{"formula": "CoRu2Cu", "sg": "P4/mmm, No. 123", "xc": "DFT (LDA)", "remark": "doubtful", "magnetic moment [μB/atom]": 0.14}
{"formula": "SrLi2Se2", "sg": "I41/amd", "xc": "SevenNet-0+D3(BJ) (machine-learned potential)", "ΔH_f [eV/atom]": -1.45}
{"formula": "Hf4TaSe5Te5", "sg": "P3m1, No. 156", "xc": "r2SCAN-L", "remark": "doubtful: it includes the strain energy of another functional's geometry", "ΔH_f [eV/atom]": -1.07}
{"formula": "TiMoS3Se", "sg": "R3m", "xc": "rVV10", "stiffness matrix element C33 [GPa]": 51.19, "stiffness matrix element C44 [GPa]": 10.42, "ν (Hill average)": 0.276}
{"formula": "Ba2RhAu", "sg": "R3m, No. 160", "xc": "DFT-r2SCAN", "ΔH_f [eV/atom]": -0.45}
{"formula": "ScGaNb2O8", "sg": "P-1, No. 2", "xc": "mTASK", "theoretical minimum direct band gap [eV]": 4.581}
{"formula": "ordered CaCd0.5Zn0.5Se2", "sg": "Amm2, No. 38", "xc": "SevenNet-0 (machine-learned potential)", "mean atomic volume [Å^3/atom]": 31.0}
{"formula": "Rb2CaMgSb2", "sg": "P-4m2, No. 115", "case": "uniaxial [001] strain of +1%, laterally clamped", "xc": "evGW0@r2SCAN", "theoretical minimum direct band gap [eV]": 2.224}
{"formula": "rutile-type RuO2", "case": "(110) plane strained biaxially by -0.5%", "xc": "AM05", "theoretical bandgap [eV]": 0.00, "expt.": "unstrained RuO2 (P42/mnm): band gap = 0 eV (a metal, no gap)"}
{"formula": "La3MnAlS7", "sg": "P63", "case": "no spin", "xc": "DFT-r2SCAN", "remark": "doubtful: two programs disagree under PBEsol", "energy relative to the FM-initialized state [meV per Mn atom]": 1970}
{"formula": "MgTaPd2", "sg": "Cmmm, No. 65", "xc": "DFT-HSE06", "theoretical bandgap [eV]": 0.00}
{"formula": "HgCd6S3Se4", "sg": "R3m, No. 160", "xc": "PET-OMAD-S (machine-learned potential)", "mean atomic volume [Å^3/atom]": 21.3}
{"formula": "Ta5VRhNi", "sg": "Pmm2, No. 25", "xc": "DFT-r2SCAN", "ΔH_f [eV/atom]": -0.20}
{"formula": "Pd2GaPb3", "sg": "Fmm2", "xc": "DFT-PBEsol", "mass density [g/cc]": 11.76, "mean nearest-neighbor separation [angstrom]": 2.835, "lattice parameter a [angstrom]": 5.727, "lattice parameter b [angstrom]": 9.282, "unit cell dimension c [angstrom]": 9.607, "mean bond length between the Ga site and its 15 nearest neighbours [angstrom]": 3.310}
{"formula": "CsPdBr3", "sg": "P63/mmc", "case": "on the lattice of CsNiBr3", "xc": "DFT-r2SCAN", "density of electronic states g(E) within roughly 0.2 eV on either side of the Fermi level [states/eV per atom]": 0.971}
{"formula": "FePb2TaO6", "sg": "I4/m, No. 87", "xc": "DFT-r2SCAN", "remark": "not the ground state; without LO-TO splitting", "highest Γ-point phonon frequency [cm^-1]": 810}
{"formula": "Cu5Al4", "sg": "I4/mmm, No. 139", "case": "ε_[100] = -2%, uniaxial", "xc": "EAM (force field)", "mean atomic volume [Å^3/atom]": 12.6}
{"formula": "Sc2PtAl4Ge2", "sg": "I4/mmm", "xc": "DFT-PBEsol", "density of electronic states g(E) within roughly 0.2 eV on either side of the Fermi level [states/eV per atom]": 0.372}
{"formula": "Ag2CdGeS2Se2", "sg": "Fmm2, No. 42", "xc": "SevenNet-0 (machine-learned potential)", "Hill shear modulus [GPa]": 10.35, "Hill Young's modulus E_H [GPa]": 28.90, "ν (Hill average)": 0.396, "longitudinal acoustic velocity (polycrystalline average) [km/s]": 3.447, "transverse wave speed c_T in a polycrystalline solid [km/s]": 1.431, "Debye temperature (elastic) [K]": 163.6}
{"formula": "LaTlSe2", "sg": "R-3m, No. 166", "xc": "PET-OMat-S (machine-learned potential)", "ΔH_f [eV/atom]": -1.46}
{"formula": "Mn4Fe2GaSn", "sg": "Pmmm, No. 47", "xc": "PET-OMat-S (machine-learned potential)", "mean atomic volume [Å^3/atom]": 13.0}
{"formula": "U3O8", "sg": "Cmmm", "case": "+2.25% biaxial strain in the (010) plane", "xc": "MS1", "remark": "doubtful: so small a gap may close between the k-points", "theoretical bandgap [eV]": 0.08, "expt.": "U3O8 (Amm2): band gap = 1.89 eV (film, UV-vis spectroscopy)"}
{"formula": "IrAsTe", "sg": "Pca21", "case": "-2.25% uniaxial strain along [010], other dimensions held", "xc": "r2SCANh", "photon energy at which the absorption coefficient reaches 10 μm⁻¹ [eV]": 2.489, "R(589 nm) [%]": 41.06, "optical constant n at 589 nm": 4.566, "k at 589 nm": 0.061, "optical constant n at 193 nm": 2.042, "k at 193 nm": 2.849}
{"formula": "CuZr", "sg": "Cm, No. 8", "xc": "DFT (LDA)", "remark": "doubtful: it includes the strain energy of another functional's geometry", "ΔH_f [eV/atom]": -0.16}
{"formula": "Ta3Mn8Mg", "sg": "P3m1, No. 156", "case": "at the lattice parameters of Ta3Mn8Zn", "xc": "DFT-HSE06", "density of electronic states g(E) within roughly 0.4 eV on either side of the Fermi level [states/eV per atom]": 0.425, "spin polarization P close to the Fermi level [%]": -3.79, "largest single-site spin moment (m_max) [μ_B]": 2.777}
{"formula": "double perovskite Sr2CaIrO6", "xc": "DFT-r2SCAN", "remark": "not the ground state", "magnetic moment [μB/atom]": 0.30}
{"formula": "2H-ScCuO2", "sg": "P63/mmc", "xc": "HLE17", "theoretical minimum direct band gap [eV]": 3.042, "expt.": "ScCuO2 (3-layer polytype, R-3m): optical gap = 3.88 eV (powder, UV-vis absorption spectra)"}
{"formula": "Sc4Ag2PdAl", "sg": "R-3m, No. 166", "xc": "SevenNet-0 (machine-learned potential)", "ΔH_f [eV/atom]": -0.52}
{"formula": "MgCd2SSe2", "sg": "P3m1, No. 156", "xc": "DFT-HSE06", "theoretical bandgap [eV]": 1.10}
{"formula": "CsKLaBiSe4", "sg": "P2/m", "xc": "DFT-r2SCAN", "ΔH_f [eV/atom]": -1.48}
{"formula": "Sc6AsN5", "sg": "P31m, No. 157", "case": "(0001) plane strained biaxially by +0.5%", "xc": "DFT-HSE06", "theoretical bandgap [eV]": 2.74}
{"formula": "YScSi", "sg": "I4/mmm, No. 139", "xc": "PET-OMat-S (machine-learned potential)", "remark": "without LO-TO splitting", "highest Γ-point phonon frequency [cm^-1]": 265}